DFT results

* Ni2CuZn (#225): r2SCAN meta-GGA crystallographic density Dx 9.140 g/cm^3, mean nearest-neighbour (NN) spacing 2.440 Å, lattice constant a 5.636 Å, mean Zn-site bond distance (CN = 8) 2.440 Å
* GaVO4 (#65): HSE06 hybrid DFT crystallographic density Dx 5.238 g/cm^3, mean nearest-neighbour (NN) spacing 1.862 Å, lattice constant a 6.244 Å, b lattice parameter 6.582 Å, c-axis length 2.849 Å, mean V-site bond distance (CN = 6) 1.859 Å
* ScAgNiGa (#187): r2SCAN meta-GGA crystallographic density Dx 7.132 g/cm^3, mean nearest-neighbour (NN) spacing 2.608 Å, lattice constant a 4.229 Å, c-axis length 8.454 Å, min. NN distance for Ag 2.706 Å
* In2Ga3As3Sb2 (#160): r2SCAN meta-GGA crystallographic density Dx 5.465 g/cm^3, mean nearest-neighbour (NN) spacing 2.560 Å, lattice constant a 4.264 Å, c-axis length 52.51 Å, mean As-site bond distance (CN = 4) 2.569 Å
* MgSiB4 (#65): r2SCAN meta-GGA crystallographic density Dx 2.969 g/cm^3, mean nearest-neighbour (NN) spacing 1.960 Å, lattice constant a 6.035 Å, b lattice parameter 10.45 Å, c-axis length 6.783 Å
* Hf6GeAs2 (#189), ordered P-62m structure with 42% unlike-atom pairs: r2SCAN meta-GGA crystallographic density Dx 12.51 g/cm^3, mean nearest-neighbour (NN) spacing 2.751 Å, lattice constant a 7.231 Å, c-axis length 7.583 Å
* Ti5W (#191): r2SCAN meta-GGA crystallographic density Dx 7.059 g/cm^3, mean nearest-neighbour (NN) spacing 2.666 Å, lattice constant a 4.580 Å, c-axis length 5.479 Å, mean W-site bond distance (CN = 14) 2.923 Å
* Ga7P2Bi4Sb (#160): r2SCAN meta-GGA crystallographic density Dx 6.386 g/cm^3, mean nearest-neighbour (NN) spacing 2.573 Å, lattice constant a 4.290 Å, c-axis length 73.78 Å, mean Bi-site bond distance (CN = 4) 2.693 Å
* CsAgC2 (#131): r2SCAN meta-GGA crystallographic density Dx 3.633 g/cm^3, mean nearest-neighbour (NN) spacing 1.994 Å, lattice constant a 5.273 Å, c-axis length 8.708 Å, mean Ag-site bond distance (CN = 2) 2.015 Å; vs lab value: a = 5.247 Å
* BaSnS3 (#63): r2SCAN meta-GGA crystallographic density Dx 4.712 g/cm^3, mean nearest-neighbour (NN) spacing 2.702 Å, lattice constant a 3.885 Å, b lattice parameter 13.13 Å, c-axis length 9.734 Å, mean Ba-site bond distance (CN = 8) 3.204 Å; vs lab value: BaSnS3 (monoclinic): density 4.14 g/cm³ (experimental)
* Na4Si3Ge (#25): DFT (PBEsol) crystallographic density Dx 2.190 g/cm^3, mean nearest-neighbour (NN) spacing 2.711 Å, lattice constant a 3.827 Å, b lattice parameter 4.612 Å, c-axis length 10.69 Å, mean Si-site bond distance (CN = 2) 2.351 Å
* Tl2TaCl2Br4 (C2/m): r2SCAN meta-GGA crystallographic density Dx 5.985 g/cm^3, mean nearest-neighbour (NN) spacing 2.686 Å, lattice constant a 12.09 Å, b lattice parameter 7.517 Å, c-axis length 7.641 Å, conventional-cell β 128.5 deg